Formula; Symmetry; System; Method; Remark; Result; experimental value
Sr₂NCl; R-3m, rhombohedral; -; PBEsol; -; "minimum optical phonon frequency ω_min at the Γ point (imaginary modes negative) 108.6 cm^-1; relative permittivity ε_r (electronic contribution, averaged over directions) 4.831; directionally averaged long-wavelength refractive index 2.198"; -
ordered LaAl₁.₅In₀.₅; Pmm2, orthorhombic; -; r2SCAN; -; D(E) averaged from about 0.2 eV below to about 0.2 eV above E_F 0.505 states/eV per atom; -
SnPbCSe; R3m, rhombohedral; -; rev-vdW-DF2; -; "a 3.700 Å; c 26.20 Å; density 6.685 g cm⁻³; average nearest-neighbour interatomic distance 2.465 Å"; -
Ca2TiSnO6; P4/mmm; -; HSE06; -; calculated VBM–CBM gap 3.37 eV; -
ReNbSi; P-62m, hexagonal; -; revPBE+SOC; -; D(E) averaged from about 0.2 eV below to about 0.2 eV above E_F 0.691 states/eV per atom; -
PtPdSi2; Pmn21; +2% biaxial strain in the (010) plane; LDA; -; volume per atom 14.9 Å^3/atom; -
Y₂O₃; R-3c, rhombohedral; -1.6% equibiaxial strain in (11-20); PBE; -; volume per atom 14.5 Å^3/atom; unstrained Y2O3 (Ia-3): volume = 15.07 Å³/atom (298 K, diffraction)
NaHS; P2₁/m, monoclinic; -; PBEsol+D3; -; calculated minimum direct band gap 3.250 eV; -
NbTl₃Se₄; I-43m, cubic; +2% equibiaxial strain in (110); PBE; -; "density 6.423 g cm⁻³; average nearest-neighbour interatomic distance 2.747 Å; shortest Nb nearest-neighbour distance 2.417 Å; maximum first-shell Nb–neighbour separation r_max 2.424 Å; out-of-plane strain normal to (110) -2.372 %"; -
Co₂RuSi₆; Immm, orthorhombic; under 10 GPa; LDA; -; D(E) averaged from about 0.2 eV below to about 0.2 eV above E_F 0.420 states/eV per atom; -
InB5P6; Cm; -; PET-OMAD-S (machine-learned potential); -; volume per atom 13.4 Å^3/atom; -
Pt3PdGeSi3; Pm; +2% uniaxial strain along [010], other dimensions held; r2SCAN; -; "D(E) averaged from about 0.2 eV below to about 0.2 eV above E_F 0.236 states/eV per atom; E(ε) − E(0) 4.330 meV atom⁻¹; stress along the uniaxial loading direction (positive for tension) 4.591 GPa"; -
ordered In₀.₃₇₅Ga₀.₂₅Al₀.₃₇₅P; Cm, monoclinic; (001) plane strained biaxially by +1.5%, remaining dimensions unchanged; r2SCAN; -; calculated VBM–CBM gap 1.76 eV; -
Al5P3As2; R3m; -1% uniaxial strain along [0001]; MACE-MPA-0 (machine-learned potential); -; "E(ε) − E(0) 0.947 meV atom⁻¹; stress along the uniaxial loading direction (positive for tension) -1.393 GPa"; -
PbTiBa₂O₆; P4/mmm, tetragonal; -; revPBE; doubtful; D(E) averaged from about 0.2 eV below to about 0.2 eV above E_F 0.063 states/eV per atom; -
ordered Na₀.₅Li₀.₅GeTaO₅; C2, monoclinic; under 4 GPa; PBEsol; -; volume per atom 11.9 Å^3/atom; -